First-principles data

Compound; Space group; Case; Functional; Remark; Result; experimental value
monoclinic hafnium trisulfide (HfS3); P21/m, No. 11; -; DD-RSH-CAM; -; "calculated maximum bandgap in the neighbourhood of the Fermi energy 2.218 eV; calculated HOMO-LUMO gap 2.218 eV"; band gap = 2.45 eV (monoclinic P2_1/m, single crystal, UV-VIS absorption)
Hf7TaC6N2; Cm; neutral Hf vacancy (site 7 of 7), 48-atom cell, from the pure elements; r2SCAN; -; E_form 7.11 eV; -
orthorhombic Pd2Al; Pnma, No. 62; -; LDA; doubtful: it includes the strain energy of another functional's geometry; ΔH_f -0.85 eV/atom; -
Co4Ni4CuRu5; Pm; -; PBEsol; -; calculated energy gap 0.00 eV; -
(10-11) rhombohedral Nb3W2Mo2 surface; R-3m, No. 166; t_film = 3.8 Å; HSE06; -; density of states within about 0.2 eV of the Fermi energy 0.845 states/eV per atom; -
Cs2IrClBr5; I4mm; -; MACE-MPA-0 (machine-learned potential); -; ΔH_f -1.20 eV/atom; -
monoclinic Ba8AuIn2; C2/m, No. 12; -; r2SCAN; -; "lattice parameter along the a axis 21.28 Å; cell length b 5.973 Å; unit cell dimension c 8.152 Å; theoretical density 5.124 g/cc; average distance from each atom to its closest neighbor 3.508 Å; cell angle beta (conventional cell) 107.4 deg"; -
(100) orthorhombic TaNb2Mo3 surface; Cmm2, No. 35; t_film = 9.6 Å; r2SCAN; -; "average distance from each atom to its closest neighbor 2.588 Å; separation of the film's two opposite outermost atomic planes 8.005 Å; closest atom–atom distance 2.482 Å"; -
tetragonal LaTa2Ru3; P4/mmm, No. 123; neutral ruthenium-on-tantalum antisite defect, supercell of 24 atoms; PBEsol; -; density of states within about 0.4 eV of the Fermi energy 0.760 states/eV per atom; -
trigonal Mg3Cd3Se5Te; P3m1, No. 156; arsenic atom occupying a selenium lattice site (site 5 of 5), 1-in-20 replacement; MS0; -; highest spin magnetic moment among all atomic sites 0.223 Bohr magnetons; -
(100) tetragonal SrCuGa2Al surface; I-4m2, No. 119; t_film = 10.5 Å; HSE06; -; electron work function 3.72 eV; -
TaPt5; C2/m; (100) surface, 12.6 Å film; HSE06; -; calculated energy gap 0.00 eV; -
luzonite (Cu3AsS4); -; tin atom occupying an arsenic lattice site, 1-in-4 replacement; r2SCAN+rVV10; -; density of states within about 0.4 eV of the Fermi energy 0.302 states/eV per atom; -
rhombohedral BiCrF6; R-3, No. 148; neutral lithium interstitial defect, 32-atom supercell, elemental reference states; r2SCAN; doubtful; E_form -1.47 eV; -
Mn3Fe3CoPt; Pmm2; neutral Pt-on-Co antisite, 32-atom cell; PBEsol; doubtful; "average displacement of first-nearest-neighbor atoms away from the defect site 0.057 Å; max. displacement of host atoms 0.065 Å"; -
(010) monoclinic Ca2MnBiO6 surface; C2/m, No. 12; t_film = 5.6 Å; LDA; "not the ground state; doubtful: it includes the strain energy of another functional's geometry"; E_surf 0.68 J m-2; -
shandite-type Pd3Pb2Se2; -; neutral selenium-site vacancy, supercell of 28 atoms; r2SCAN+rVV10; -; density of states within about 0.4 eV of the Fermi energy 0.351 states/eV per atom; -
(110) tetragonal Pt2Ni3 surface; I4/mmm, No. 139; t_film = 3.8 Å; HSE06; doubtful: the cells may be in different spin or electronic states, so their differences needn't come from the stated change; "density of states within about 0.2 eV of the Fermi energy 0.332 states/eV per atom; spin polarisation near the Fermi level -36.01 %; highest spin magnetic moment among all atomic sites 1.313 Bohr magnetons"; -
orthorhombic La2PdAu3Ge4; C222, No. 21; cadmium atom occupying a gold lattice site (4-fold site), 1-in-9 replacement; mBEEF; -; density of states within about 0.4 eV of the Fermi energy 0.371 states/eV per atom; -
D03 Fe3Ga; Fm-3m, No. 225; calcium atom occupying an iron lattice site (next to 4 Fe and 4 Ga), 1-in-24 replacement; PBEsol; -; "density of states within about 0.4 eV of the Fermi energy 0.948 states/eV per atom; spin polarisation near the Fermi level -30.59 %; highest spin magnetic moment among all atomic sites 2.418 Bohr magnetons"; -
KSb; P21/c; Rb substituting for K (next to 2 K and 7 Sb), 1 in 16; PET-OMat-S (machine-learned potential); -; substitutional energy 0.02 eV; -
WPd4; -; (001) slab, roughly 8 Å in thickness, outermost Pd sites occupied by Pt; r2SCAN; -; electron work function 5.37 eV; -
InMnF3; Ama2; -; PBEsol; "not the ground state; doubtful: it relaxed to a cell whose proportions differ from the given one's by over 8%"; electron effective mass m* 0.60 m0; -
monoclinic TiMo3S2Te6; Pm, No. 6; bismuth atom occupying a molybdenum lattice site (next to 2 S and 4 Te), 1-in-6 replacement; LDA; -; density of states within about 0.4 eV of the Fermi energy 0.638 states/eV per atom; -
HfCo3Al2; P-3m1; neutral Hf-on-Al antisite (next to 3 Al, 8 Co and 3 Hf), 36-atom cell, from the pure elements; BEEF-vdW; doubtful: it includes the strain energy of another functional's geometry; E_form 0.93 eV; -
tetragonal ScHfCu; P4/nmm, No. 129; -; N12; -; V/N 18.7 Å³ per atom; -
monoclinic Pt4AuSn; P21/m, No. 11; -; r2SCAN; -; density of states within about 0.4 eV of the Fermi energy 0.512 states/eV per atom; -
monoclinic Ti2VNb2Cr2; C2/m, No. 12; -; HSE06; -; ΔH_f 0.40 eV/atom; -
orthorhombic SnCSi6; I212121, No. 24; -; r2SCAN; doubtful: the cell and its end members may not have kept one structure; ΔE_mix vs. P-4m2 CSi3 and P-4m2 SnSi3 57.17 meV per atom; -
orthorhombic SrPtCuAl5; Imm2, No. 44; neutral aluminum self-interstitial, 32-atom supercell, elemental reference states; HSE06; doubtful: it includes the strain energy of another functional's geometry; E_form 2.04 eV; -
rhombohedral MnFe3Si4; R3, No. 146; molybdenum atom occupying an iron lattice site, 1-in-12 replacement; PBEsol; -; "lattice parameter along the a axis 6.289 Å; unit cell dimension c 7.701 Å; ⟨d⟩ from the doped site to its 13 NNs 2.594 Å; volume change per atom 2.144 %"; -
CaTi2O4; Cmcm; Sb substituting for Ti, 1 in 12; vdW-DF-cx; doubtful: it includes the strain energy of another functional's geometry; substitutional energy 6.71 eV; -